With DFT (PBEsol), we obtain for Ca2CdWO6 (I4/m) (at 6 GPa) (remark: without LO-TO splitting) a maximum zone-center phonon frequency (no LO-TO splitting) of 874 cm⁻¹.

Calculations on RbKLi2Te2 (P4mm) with PET-OMat-S+D3(BJ) (machine-learned potential) (remark: without LO-TO splitting) yield a maximum zone-center phonon frequency (no LO-TO splitting) of 333 cm⁻¹.

With DFT (PBEsol), we obtain for Y2C electride (R-3m) (remark: without LO-TO splitting) a maximum zone-center phonon frequency (no LO-TO splitting) of 396 cm⁻¹.

Calculations on TaRh (Pmma) with PET-OMAD-S (machine-learned potential) (remark: without LO-TO splitting) yield a maximum zone-center phonon frequency (no LO-TO splitting) of 202 cm⁻¹.

With r2SCAN meta-GGA, we obtain for Bi2S3 (R-3c) (remark: without LO-TO splitting) a maximum zone-center phonon frequency (no LO-TO splitting) of 288 cm⁻¹.

With DFT (PBEsol), we obtain for LaTiBiO₆ (P312) (remark: without LO-TO splitting) a maximum zone-center phonon frequency (no LO-TO splitting) of 630 cm⁻¹.

With r2SCAN meta-GGA, we obtain for trigonal BaSi₂ (P3̄m1) (+1.2% axial strain in the [0001] direction) (remark: without LO-TO splitting) a maximum zone-center phonon frequency (no LO-TO splitting) of 402 cm⁻¹. Experimentally, BaSi2 (orthorhombic, Pnma) has a highest zone-centre phonon of 486 cm⁻¹ (film, Raman microscopy).

Calculations on AlSn₃Cu₂ (Fmm2) (-2.4% axial strain in the [010] direction) with r2SCAN meta-GGA (remark: without LO-TO splitting) yield a maximum zone-center phonon frequency (no LO-TO splitting) of 190 cm⁻¹.

With r2SCAN meta-GGA, we obtain for FeSi (Pm-3m) (+3% biaxial strain in the (001) plane) (remark: without LO-TO splitting) a maximum zone-center phonon frequency (no LO-TO splitting) of 301 cm⁻¹. Measurements on unstrained FeSi (cubic B20, P213) find a highest zone-centre phonon of 436 cm⁻¹ (Raman scattering).

Calculations on Mg₂HgZn₃Te₆ (P3m1) with SevenNet-l3i5 (machine-learned potential) (remark: without LO-TO splitting) yield a maximum zone-center phonon frequency (no LO-TO splitting) of 251 cm⁻¹.

With r2SCAN meta-GGA, we obtain for Pd₃Se₂ (R32) (P = 2.5 GPa) (remark: without LO-TO splitting) a maximum zone-center phonon frequency (no LO-TO splitting) of 223 cm⁻¹.

Calculations on Cr2Co (Fd-3m) (-1.5% biaxial strain in the (111) plane) with MEAM (force field) (remark: without LO-TO splitting) yield a maximum zone-center phonon frequency (no LO-TO splitting) of 823 cm⁻¹.

Calculations on MgBeZn₂O₄ (I4̄2m) with r2SCAN meta-GGA (remark: without LO-TO splitting) yield a maximum zone-center phonon frequency (no LO-TO splitting) of 655 cm⁻¹.

With DFT (PBEsol), we obtain for VSe (P63/mmc) (remark: not the ground state; without LO-TO splitting) a maximum zone-center phonon frequency (no LO-TO splitting) of 254 cm⁻¹.

With r2SCAN meta-GGA, we obtain for MoNi (P4/nmm) (remark: without LO-TO splitting) a maximum zone-center phonon frequency (no LO-TO splitting) of 234 cm⁻¹.

With PET-OMAD-S (machine-learned potential), we obtain for VTa₄ (R3̄m) (remark: without LO-TO splitting) a maximum zone-center phonon frequency (no LO-TO splitting) of 186 cm⁻¹.